Simulation summary

We ran PET-MAD-S 1.6 (machine-learned potential) on Lu₂S₂Se (Immm, orthorhombic) (remark: without LO-TO splitting) and found that its ω_max(Γ) is 308 cm⁻¹.
When Mn2OsSi (Pmmm) (+2.4% biaxial strain in the (100) plane) is calculated with r²SCAN (remark: doubtful: the run may have ended in a false, metastable or unconverged electronic or spin state; without LO-TO splitting), the ω_max(Γ) is 327 cm⁻¹.
When Ta₂WCo (Fm-3m, cubic) is calculated with SevenNet-0 (machine-learned potential) (remark: without LO-TO splitting), the ω_max(Γ) is 119 cm⁻¹.
We ran GGA-PBEsol on RhAl₃S₆ (R-3, rhombohedral) (remark: without LO-TO splitting) and found that its ω_max(Γ) is 398 cm⁻¹.
When Ba₃Ca₃Bi₂SbH₃ (R32, rhombohedral) (external pressure of 8 GPa) is calculated with r²SCAN (remark: without LO-TO splitting), the ω_max(Γ) is 1157 cm⁻¹.
When InGa₃P₂Sb₂ (Pm, monoclinic) (under uniaxial strain of -4.5% in the [100] direction) is calculated with HSE (remark: without LO-TO splitting), the ω_max(Γ) is 363 cm⁻¹.
When Zr₃Co (Cmcm, orthorhombic) is calculated with r²SCAN (remark: without LO-TO splitting), the ω_max(Γ) is 217 cm⁻¹.
When unstrained BiNbO4 (Pnna) is measured, the highest zone-centre phonon is 894 cm⁻¹ (powder, Raman scattering at room temperature). We ran GGA-PBEsol on bismuth niobate (BiNbO₄) (Cmc2₁, orthorhombic) (under uniaxial strain of +2.25% in the [010] direction) (remark: without LO-TO splitting) and found that its ω_max(Γ) is 864 cm⁻¹.